First-principles data

monoclinic TiTaGe2Si2 in #5, (1 0 0) surface, 8.5 Å thick film | PBE (remark: doubtful: it includes the strain energy of another functional's geometry) | surface energy 1.65 J/m^2
theta-alumina, (1 0 0) surface, 5.8 Å thick film | HSE06@PBE | E_vac − E_CBM 2.34 eV; vs measured: Al2O3 (amorphous): electron affinity = 3 eV
monoclinic ordered Al0.5Ga0.5P0.5As0.5 in #6 | PET-OMAD-S (machine-learned potential) | average volume per atom 21.5 Å³ per atom
monoclinic GeSi8C3 in #8, neutral Ge-on-C antisite (site 1 of 3), supercell size: 36 atoms | PBE | average outward displacement of the defect's nearest neighbors 0.373 Å | maximum change in position of a host atom 0.642 Å
trigonal InAl2Sb3 in #156, (11-20) surface, 9.0 Å thick film | PBE | avg. NN distance r_NN 2.708 Å | film thickness t from the outermost nuclear positions 7.727 Å | closest atom–atom distance 2.669 Å
cubic La4Sb3 in #220, Bi atom occupying a Sb lattice site, on 1 of 12 sublattice sites | PBEsol | a 9.584 Å | average distance from the dopant site to its 8 nearest neighbors 3.357 Å | relative change in volume per atom 0.427 %
hexagonal TaNb5N6 in #189 | PBE | E_f -1.14 eV/atom
orthorhombic Ga5Al2Sb7 in #44, Si atom occupying a Ga lattice site (site 1 of 3), on 1 of 10 sublattice sites | r²SCAN | a 4.375 Å | unit-cell edge length b 30.46 Å | unit-cell parameter c 6.131 Å | average distance from the dopant site to its 4 nearest neighbors 2.641 Å | relative change in volume per atom 0.586 %
orthorhombic Hf2ZrVTiN5 in #44 | PET-OMat-S (machine-learned potential) | E_f -1.62 eV/atom
trigonal PtPBr in #156 | rev-vdW-DF2 (remark: doubtful: the average over energy may be far from the value at the Fermi level itself, and can even change the other way) | DOS near E_F (about ±0.4 eV) 0.127 states/eV per atom
monoclinic YAl2Sc4N7 in #12 | revPBE (remark: doubtful: it includes the strain energy of another functional's geometry) | excess enthalpy over a mechanical mixture of C2/m Y3Sc4N7 and C2/m Al3Sc4N7 66.59 meV per atom
anatase (titanium dioxide), (1 1 0) surface, 4.0 Å thick film | PBEsol | computed E_g 1.84 eV; vs measured: bulk TiO2 (anatase, I41/amd): band gap = 3.26 eV
rhombohedral ordered CsCl0.5I0.5 in #166, neutral native Cl interstitial, supercell size: 28 atoms | LDA | total spin magnetic moment of the cell 1 μ_B | largest single-site spin moment (m_max) 0.269 μ_B
tetragonal ordered Sn0.1Si0.4Ge0.5 in #82 | GFN1-xTB (tight binding) | incompressibility 76 GPa
orthorhombic zirconium monosulfide in #59, Hf atom occupying a Zr lattice site, 12.5% Hf doping, +1% biaxial strain in the (100) plane | PBE | DOS near E_F (about ±0.4 eV) 0.602 states/eV per atom
rock salt lithium chloride in #225, (0 0 1) surface, 5.1 Å thick film | HSEsol | computed E_g 7.02 eV; vs measured: bulk LiCl (Fm-3m): band gap = 9.4 eV
tetragonal MnAu4 in #87, (1 1 0) surface, 13.7 Å thick film | PBEsol | magnetic moment 0.85 μB/atom
cubic ordered Cd0.75Hg0.25Te in #215, Cl atom occupying a Te lattice site, on 1 of 16 sublattice sites | PBEsol | substitutional energy 0.11 eV
Ge3N4 in I-43d, neutral Ge vacancy, 28-atom cell | PBE+D3 | computed largest E_g near the Fermi energy 0.954 eV | computed electronic gap between occupied and empty levels 0.076 eV
rhombohedral ordered Hg0.8Zn0.2Se in #160 | PBE (remark: without LO-TO splitting) | maximum zone-center phonon frequency (no LO-TO splitting) 201 cm⁻¹
rhombohedral GST124, (10-11) surface, 7.5 Å thick film | r²SCAN | DOS near E_F (about ±0.2 eV) 0.557 states/eV per atom
PbSnSeTe in R3m | PBEsol | a 4.380 Å | unit-cell parameter c 21.45 Å | density ρ 7.442 g/cc | avg. NN distance r_NN 3.046 Å | closest atom–atom distance 2.982 Å
SnSSe, Cl atom occupying a S lattice site in a sheet, x_Cl = 25% | PBEsol (remark: doubtful: the k-mesh, or the interpolation on it, may be too coarse) | work function φ 5.26 eV
monoclinic ZrSnS2Se2 in #6, neutral Se-site vacancy (next to 2 Sn and 1 Zr), supercell size: 24 atoms | PBE+D3(BJ) | DOS near E_F (about ±0.4 eV) 0.156 states/eV per atom